Calculated properties

compound & symmetry & case & functional & remark & result & experiment \\
\hline
Ni2S & Cmcm, no. 63 & fixed Ni2Se cell & hybrid DFT (HSE06) & - & calculated band gap 0.0 eV & - \\
AgIn & Cmcm & - & r²SCAN+D3(BJ)-ATM & doubtful & avg. Fermi velocity vF 10.85 10⁵ m/s & - \\
InPtZr6 & Pm-3, no. 200 & - & HSE12 & - & calculated band gap 0.0 eV & - \\
Ga6InAs5Sb2 & Imm2, no. 44 & +2% biaxial strain in (001), no Poisson relaxation & DFT (r2SCAN) & - & calculated band gap 0.0 eV & - \\
ZnSbTe & Pmn21 & - & N12 & - & cell volume per atom 25 Å³/atom & - \\
InAlBP3 & Cm & - & DFT (LDA) & doubtful: it includes the strain energy of another functional's geometry & formation energy -0.2 eV per atom & - \\
chalcopyrite BeGeN2 & - & - & rMS-RPBEl & - & directional harmonic mean hole mass ⟨1/mh*⟩⁻¹ 0.534 m0 & - \\
Ta2C & Pnnm, no. 58 & - & DFT (r2SCAN) & - & cell volume per atom 14 Å³/atom & Ta2C (P-3m1): volume = 13.77 Å³/atom (293 K, diffraction) \\
MgCd2ZnSe4 & Pm & - & DFT-PBEsol & - & directional harmonic mean hole mass ⟨1/mh*⟩⁻¹ 0.293 m0; isotropic shear modulus μ (Hill approximation) 16.87 GPa; VRH-averaged elastic modulus E 45.73 GPa; Hill-averaged Poisson ratio 0.356; polycrystalline longitudinal sound velocity 3.879 km/s & - \\
PtCo2FeN & P4/mmm, no. 123 & - & DFT-PBEsol & - & compression modulus 259 GPa & - \\
PbSr3Se4 & P4/mmm, no. 123 & (001) in-plane biaxial strain of -1% & DFT (r2SCAN) & - & strain energy 2.367 meV atom⁻¹; mean biaxial stress (tension positive) -1.278 GPa & - \\
LuAgOS & Cmme & - & DFT-PBEsol & - & isotropic shear modulus μ (Hill approximation) 32.76 GPa; VRH-averaged elastic modulus E 87.97 GPa; Hill-averaged Poisson ratio 0.343; polycrystalline longitudinal sound velocity 4.064 km/s; transverse acoustic velocity vT in polycrystalline form 1.988 km/s & - \\
SbScF6 & R-3, no. 148 & - & PET-MAD-S 1.6+D3(BJ) (machine-learned potential) & doubtful: it relaxed to a cell whose proportions differ from the given one's by over 8% & compression modulus 19 GPa & - \\
RbClF & I4/mmm, no. 139 & - & hybrid DFT (HSE06) & - & calculated direct band gap 4.815 eV & - \\
NiNb2 & I4/mcm, no. 140 & - & DFT-PBEsol & without LO-TO splitting & highest Γ-point phonon frequency 318 cm⁻¹ & - \\
ScLuYb6O2 & Fm-3m, no. 225 & - & rMS-RPBEl & - & formation energy -1.0 eV per atom & - \\